Calculated properties

We ran r2SCAN+rVV10 on GeSe (Cmcm) and found that its cell volume per atom is 26 Å^3/atom. Measurements on GeSe (Pnma) find a volume of 22.57 Å³/atom (diffraction). When ordered ZnSe<sub>0.5</sub>S<sub>0.5</sub> (I-42d, #122) is calculated with r²SCAN, the cell volume per atom is 21 Å^3/atom. We ran r²SCAN on Li2MgZnN2 (I-42d) and found that its cell volume per atom is 10 Å^3/atom. We ran r²SCAN on NiPtSn2 (P-3m1) and found that its cell volume per atom is 19 Å^3/atom. We ran r²SCAN on Co7 Fe1 (Fm-3m, #225) and found that its cell volume per atom is 11 Å^3/atom. When In1 Na1 Sn2 (P2<sub>1</sub>2<sub>1</sub>2<sub>1</sub>, #19) is calculated with r²SCAN, the cell volume per atom is 30 Å^3/atom. We ran r²SCAN on Fe3Ru (P-6m2) and found that its cell volume per atom is 13 Å^3/atom. When Al2 Be1 N4 Si1 (I-42m, #121) is calculated with r2SCAN+rVV10, the cell volume per atom is 9 Å^3/atom.